At the PBEsol level, CuGa2PSeS (C2221, No. 20) shows a longitudinal speed of sound in a polycrystal of 5.253 km/s, a transverse speed of sound in a polycrystal of 2.842 km/s and an elastic Debye temperature of 348.4 K.
According to PBEsol+DMFT, the (100) surface of SrRuFeGe2 (I-4m2) (4.1 Å film) has a theoretical band gap of 0.00 eV.
At the r²SCAN level, a tellurium substitutional on phosphorus (next to 3 Al and 1 In) in In5AlP2As4 (P3m1, No. 156) (1 in every 8 substituted) (remark: doubtful) shows a substitution energy of 0.45 eV.
According to HSE06, a thin (100)-oriented layer of In2Te (thickness ~9 Å, Ag replacing the outermost In atoms) has a work function of 4.77 eV.
According to MS1, a neutral V vacancy (site 3 of 3) in TiNb2V3N6 (P1) (36-atom cell) has a density of states within about 0.4 eV of the Fermi level of 0.360 states/eV per atom, a spin polarisation near the Fermi level of 7.52 %, a net spin moment of the cell of 7.995 μB and a largest spin moment on one atom of 1.549 μB.
According to N12, the (0 1 0) facet of Zr4Co (Ibam, No. 72) (film thickness 6.3 Å) (remark: doubtful: it includes the strain energy of another functional's geometry) has a surface energy of 1.68 J/m².
At the r2SCAN-L level, FePt2Ga (I4/mmm, No. 139) shows a density of states within about 0.4 eV of the Fermi level of 0.579 states/eV per atom, a spin polarisation near the Fermi level of -57.74 % and a largest spin moment on one atom of 3.012 μB.
At the SOGGA11 level, a neutral germanium vacancy (site 3 of 7) in Sn7Ge7Si2 (P3m1, No. 156) (calculated in a cell of 48 atoms) shows a net spin moment of the cell of 0.000 μB and a largest spin moment on one atom of 0.000 μB.
According to LDA, the (1 1 0) facet of Zr3GeO (Cmcm, No. 63) (film thickness 6.7 Å) has a theoretical band gap of 0.00 eV.
According to PBEsol, a carbon substitutional on hydrogen (9-fold site) in PuH3 (P63/mmc, No. 194) (C doping level: 5.56%) (remark: not the ground state) has a lattice constant a of 3.687 Å, a lattice constant c of 6.465 Å, a mean distance from the doped site to its 9 nearest neighbours of 2.314 Å and a change in volume per atom of -0.463 %.
At the PBEsol level, ZnIn2Se3S (Cm) shows a volume of 25.8 Å³ per atom.
At the HSE06 level, Ca2Ag2BiSb (Pmc21, No. 26) shows a mean electron effective mass of 0.07 electron masses.
According to r2SCAN+SOC, the (1 0 0) facet of Pd3Au3Cu2 (Immm, No. 71) (film thickness 3.9 Å) (remark: doubtful: it includes the strain energy of another functional's geometry) has a surface energy of 1.61 J/m².
According to revTPSS, Si2SO3 (C2, No. 5) has a volume of 17.1 Å³ per atom.
At the r2SCAN+D3(BJ)-ATM level, a mercury substitutional on thallium in TlGaF6 (R-3, No. 148) (1 in every 4 substituted) shows a substitution energy of 3.58 eV.
According to r²SCAN, WIrRh3Ni3 (P-4m2, No. 115) has a net magnetic moment of 0.43 μB per atom.
According to r2SCAN+D3(BJ), Ta2PdSe6 (C2/m, No. 12) has a lattice constant a of 12.55 Å, a lattice constant b of 3.384 Å and a lattice constant c of 10.48 Å. When it is measured, a = 12.418, b = 3.369, c = 10.395 Å (layered monoclinic, single crystal, 100 K, synchrotron single-crystal XRD, on the paper's own axes).
According to r²SCAN, a molybdenum substitutional on silicon (12-fold site) in C49-TiSi2 (Mo doping level: 5%) has a density of states within about 0.4 eV of the Fermi level of 0.354 states/eV per atom.
According to r2SCAN+D3(BJ), Si substituting for S in β-GaS (P63/mmc) (1 in 16) has a theoretical widest gap near the Fermi level of 0.615 eV and a theoretical gap between filled and empty levels of 0.432 eV. In experiments on undoped GaS (2H beta layered hexagonal, P63/mmc), the band gap is 2.58 eV (300 K, optical absorption).
According to r2SCAN+rVV10, Cr substituting for W (next to 6 Te) in W2STe3 (P-3m1) (1 in 12) has a theoretical gap between filled and empty levels of 0.000 eV.
According to optB88-vdW, a silicon substitutional on carbon in delta-WC (Si doping level: 25%) has a density of states within about 0.4 eV of the Fermi level of 0.266 states/eV per atom.
At the r²SCAN level, CaNiRuGe2 (I-4m2, No. 119) shows a density of states within about 0.2 eV of the Fermi level of 0.338 states/eV per atom.
At the PBEsol level, the (11-20) surface of LiBaP (P63/mmc) (4.5 Å film) shows an ionization potential of 2.00 eV.
According to PET-OMat-S (machine-learned potential), the neutral copper self-interstitial in Ag7Cu2 (R-3, No. 148) (supercell of 36 atoms, under copper-rich conditions) has a formation energy of 1.12 eV.